DFT results

formula & space group & case & measured & functional & volume [Å³/atom] \\
\hline
LaLuO$_3$ & P3m1 & - & - & MACE-MPA-0+D3(BJ) (machine-learned potential) & 14.2 \\
Nb4SeTe7 & Pm & - & - & PBE+D3(BJ) & 24.8 \\
SnSiGe2 & I-42d & - & - & DFT-PBE & 25.6 \\
GaAlO$_3$ & Cm & P = 1.5 GPa & - & MACE-MPA-0 (machine-learned potential) & 10.2 \\
InAl$_2$N$_3$ & P3m1 & - & - & MACE-MPA-0 (machine-learned potential) & 12.2 \\
double perovskite Ba$_2$NiMoO$_6$ & - & P = 4 GPa & Ba2NiMoO6 (Fm-3m) at ambient pressure: volume 13.03 Å³/atom (diffraction) & DFT-PBE & 13.0 \\
Ga$_4$Br$_7$ & R$\bar{3}$m & biaxially strained by -0.75% in the (0001) plane & - & DFT (r2SCAN) & 31.6 \\
InAlP$_2$ & P$\bar{4}$m2 & - & - & DFT (r2SCAN) & 22.9 \\